Calculated properties

Within r²SCAN+U, F6 K2 Mo1 (space group P-3m1, #164) (remark: the magnetic order is undecided) is found to have a maximum local magnetic moment of 1.11 Bohr magnetons, a spontaneous magnetization of 0.17 T and a ferromagnetic stabilization energy relative to the lowest competing magnetic order of 0.0 meV per magnetic atom.
Ag2CuMnO4 (space group C2/m) was studied in r²SCAN+U (remark: the magnetic order is undecided), where its maximum local magnetic moment equals 2.70 Bohr magnetons, its spontaneous magnetization equals 0.00 T and its ferromagnetic stabilization energy relative to the lowest competing magnetic order equals -43 meV per magnetic atom.
Within r2SCAN, double perovskite Bi2NiMnO6 (space group P2_1/c, #14) is found to have a maximum local magnetic moment of 2.61 Bohr magnetons, a spontaneous magnetization of 0.51 T and a ferromagnetic stabilization energy relative to the lowest competing magnetic order of 4 meV per magnetic atom. In the lab, Bi2NiMnO6 (monoclinic rock-salt ordered double perovskite, C2) shows a saturation moment per atom of 0.41 μB (ceramic, 5 K, SQUID magnetometry).
Ba1 Gd1 Ge2 Zn2 (space group P6_3/mmc, #194) was studied in r2SCAN, where its maximum local magnetic moment equals 7.11 Bohr magnetons, its spontaneous magnetization equals 0.00 T, its absolute value of the spin polarization at E_F equals 0.00 % and its ferromagnetic stabilization energy relative to the lowest competing magnetic order equals -11 meV per magnetic atom.
Within r2SCAN, FeNb3Se6 (space group P6322) is found to have a maximum local magnetic moment of 3.24 Bohr magnetons, a spontaneous magnetization of 0.00 T, an absolute value of the spin polarization at E_F of 0.00 % and a ferromagnetic stabilization energy relative to the lowest competing magnetic order of -6 meV per magnetic atom.
Within r2SCAN, Mn6 Sm1 Sn6 (space group P6/mmm, #191) (remark: 4f moments left out; the magnetic order is undecided) is found to have a maximum local magnetic moment of 3.79 Bohr magnetons, a spontaneous magnetization of 0.95 T, an absolute value of the spin polarization at E_F of 25 % and a ferromagnetic stabilization energy relative to the lowest competing magnetic order of 2 meV per magnetic atom. As measured, Mn6 Sm1 Sn6 (Immm) has a saturation moment per atom of 1 μB (2 K, magnetization isotherms).
Within r²SCAN0, Hf1 Mo1 O4 (space group P2/c, #13) is found to have a maximum local magnetic moment of 1.10 Bohr magnetons, a spontaneous magnetization of 0.00 T and a ferromagnetic stabilization energy relative to the lowest competing magnetic order of -1 meV per magnetic atom.
Within r2SCAN, CrIrO4 (space group Cmmm) (remark: the magnetic order is undecided) is found to have a maximum local magnetic moment of 2.02 Bohr magnetons, a spontaneous magnetization of 0.27 T, an absolute value of the spin polarization at E_F of 12 % and a ferromagnetic stabilization energy relative to the lowest competing magnetic order of 3 meV per magnetic atom.
Within r2SCAN, Al5 Mn3 (space group I4/mmm, #139) is found to have a maximum local magnetic moment of 3.16 Bohr magnetons, a spontaneous magnetization of 0.29 T, an absolute value of the spin polarization at E_F of 24 % and a ferromagnetic stabilization energy relative to the lowest competing magnetic order of -41 meV per magnetic atom.
Within r²SCAN+U, Li7 O16 W5 (space group P1, #1) is found to have a maximum local magnetic moment of 0.61 Bohr magnetons, a spontaneous magnetization of 0.00 T and a ferromagnetic stabilization energy relative to the lowest competing magnetic order of -15 meV per magnetic atom.
Fe12 Re17 (space group I-43m, #217) was studied in r2SCAN (remark: the magnetic order is undecided), where its maximum local magnetic moment equals 2.63 Bohr magnetons, its spontaneous magnetization equals 0.92 T, its absolute value of the spin polarization at E_F equals 25 % and its ferromagnetic stabilization energy relative to the lowest competing magnetic order equals 2 meV per magnetic atom.
Within r²SCAN+rVV10, Mo2 Ti2 V1 (space group R-3m, #166) (remark: the magnetic order is undecided) is found to have a maximum local magnetic moment of 0.28 Bohr magnetons, a spontaneous magnetization of 0.09 T and an absolute value of the spin polarization at E_F of 1 %.
GdIrGa5 (space group P4/mmm) was studied in r2SCAN, where its maximum local magnetic moment equals 7.08 Bohr magnetons, its spontaneous magnetization equals 0.00 T, its absolute value of the spin polarization at E_F equals 0.00 % and its ferromagnetic stabilization energy relative to the lowest competing magnetic order equals -24 meV per magnetic atom.
FeVO4 (space group Cmcm) was studied in r²SCAN+U, where its maximum local magnetic moment equals 3.99 Bohr magnetons, its spontaneous magnetization equals 0.00 T and its ferromagnetic stabilization energy relative to the lowest competing magnetic order equals -23 meV per magnetic atom. In experiments on FeVO4 (P-1), the ordered moment is 4.51 μB (for Fe, the largest of three sites, along the ellipse's major axis, at 2 K, by neutron diffraction).
Al1 Ge2 U1 (space group P4/mmm, #123) was studied in r2SCAN, where its maximum local magnetic moment equals 1.88 Bohr magnetons, its spontaneous magnetization equals 0.00 T, its absolute value of the spin polarization at E_F equals 0.00 % and its ferromagnetic stabilization energy relative to the lowest competing magnetic order equals -85 meV per magnetic atom.
Within r2SCAN, La1 O6 Rh1 Sb1 (space group P312, #149) (remark: the magnetic order is undecided) is found to have a maximum local magnetic moment of 0.52 Bohr magnetons, a spontaneous magnetization of 0.09 T and a ferromagnetic stabilization energy relative to the lowest competing magnetic order of 0.0 meV per magnetic atom.